When intermetallic NiCu11Al8 (R-3m) is calculated with DFT (r2SCAN), the shear modulus μ is 41 GPa and the elastic modulus is 111 GPa.
We ran HSE06+D3 on the cesium zinc indium arsenide CsZnInAs2 (P42/mmc) and found that its calculated minimum direct band gap is 0.71 eV, its ρ is 5.78 g/cm^3 and its signed distance to the hull of all other phases (positive above) is -21 meV per atom.
As measured, HfN (Fm-3m) has a volume of 11.53 Å³/atom (diffraction) and a formation enthalpy of -88.2 kcal/mol (B1, 298 K). We ran DFT (LDA) on rock-salt HfN (Fm-3m) (compare: structure) and found that its volume in the local-density approximation is 11.15 Å³ per atom and its energy of formation ΔEf (DFT-LDA) is -2.106 eV per atom.
We ran DFT (r2SCAN) on intermetallic Co2Ni (I4/mmm) and found that its net spin moment is 1.5 μB/atom.
We ran r2SCAN, harmonic on the tantalum ruthenium copper germanide Ta2Ru4CuGe (P4/mmm) (element: Ge) and found that its r2SCAN frequency of the lowest optical mode at Γ (negative values denote imaginary frequencies) is 87 1/cm, its r2SCAN frequency of the highest-lying Γ phonon before the LO-TO correction is 238 1/cm, its DFT (r2SCAN) frequency of the lowest-lying period-doubling lattice mode (imaginary taken as negative) is 54 1/cm, its r2SCAN most negative phonon frequency (0 if no imaginary modes) is 0 1/cm, its maximum phonon frequency (r2SCAN) is 258 1/cm and its r²SCAN mean phonon frequency is 171 1/cm.
We ran DFT (r2SCAN) on the sodium magnesium arsenide Na3MgAs (P-3m1) and found that its average volume per atom is 26 Å³ per atom.
In the lab, NiSi3P4 (I-42m) shows a volume of 17.22 Å³/atom (diffraction). When NiSi3P4 (Pmn21) is calculated with DFT (r2SCAN), the average volume per atom is 17 Å³ per atom.
When B1 scandium arsenide is calculated with DFT (r2SCAN), the bulk modulus B0 is 92 GPa.
When the cesium cobalt arsenide CsCo2As2 (I4/mmm) is calculated with DFT (r2SCAN), the ρ is 6.20 g/cm^3, the signed distance to the hull of all other phases (positive above) is -37 meV per atom, the energy of cohesion is 3.53 eV per atom and the DOS(EF) is 0.35 per eV per atom.
In experiments on Y2Si2O7 (C2/m), the thermal conductivity is 6.3 W/(m K) (polycrystal, 295 K, steady-state thermoreflectance). When beta-yttrium disilicate (C2/m) (temperature: 300) is calculated with DFT (r2SCAN), the c-axis κ_lat at 300 K from first-principles Boltzmann transport (r²SCAN) is 7.73 W m-1 K-1 and the κ_lat/α_linear (r2SCAN, 300 K) is 4.83 MW/m.
When the strontium cadmium oxide SrCdO2 (Pnma) is calculated with DFT (r2SCAN), the calculated energy band gap is 1.2 eV.
We ran DFT (r2SCAN) on intermetallic Ba2TlBi2 (Immm) and found that its site magnetic moment (max.) is 0.17 μB, its μ0M is 0.00 T, its magnitude of the spin polarisation of the Fermi-level density of states is 0.00 % and its energy by which FM order is favored over the best competing order is -9 meV per magnetic atom.
We ran PBE0 on Ra6LuAc(BO3)6 (R-3) and found that its calculated minimum direct band gap is 6.34 eV, its calculated band-gap energy (incl. SOC) is 6.23 eV, its ρ is 6.96 g/cm^3 and its signed distance to the hull of all other phases (positive above) is 12 meV per atom.
We ran strained cells' stresses (r2SCAN+U) on Au4WO5 (I4) (temperature: 600, bands: hse06, carriers: holes, doping: 19) and found that its longitudinal modulus used as AMSET input is 175 GPa.
We ran DFT (r2SCAN) on Ba3ScGe (P4/nmm) and found that its formation enthalpy is -0.4 eV per atom.
When the indium tantalum selenide In3TaSe4 (I-43m) is calculated with B3LYP, the electronic dielectric constant is 6.72, the lowest optical phonon frequency at Γ is -18 1/cm and the maximum zone-center phonon frequency with LO-TO splitting is 278 1/cm.
We ran r2SCAN+rVV10 on Cu6HfTaTe7I (R3m) and found that its net spin moment is 0.0 μB/atom.
We ran DFT (r2SCAN) on the (1 1 1) surface of platinum bismuth sulfide Pt2BiS (P4/nmm) and found that its surface formation energy is 0.0 J m⁻².
We ran the Boltzmann equation for a metal (r2SCAN, scaled by Ziman's formula, with PBEsol's spin-orbit correction) on Pt4TeSe4 (P-3m1) (spin-orbit: if heavy) and found that its r2SCAN Ziman electron-phonon resistivity at 77 K, SOC-corrected where applicable is 10.28 uOhm cm.
We ran r2SCAN+rVV10 on the zinc beryllium telluride ZnBeTe2 (P-4m2) and found that its net spin moment is 0.0 μB/atom.
We ran r2SCAN+rVV10 on Co2AlRh3Se2S6 (R-3m) and found that its ρ is 5.43 g/cm^3, its signed distance to the hull of all other phases (positive above) is 8 meV per atom and its energy of cohesion is 4.62 eV per atom.
We ran DFT (r2SCAN) on CuNi3O6 (Cmmm) and found that its formation enthalpy is -0.9 eV per atom.
When PbY4Si3O13 (P63) is calculated with DFT (r2SCAN), the ρ is 5.37 g/cm^3, the signed distance to the hull of all other phases (positive above) is 6 meV per atom and the energy of cohesion is 6.69 eV per atom.
When the (0001) surface of Sc3B5C (P-62m) is calculated with DFT (r2SCAN), the workfunction is 3.1 eV.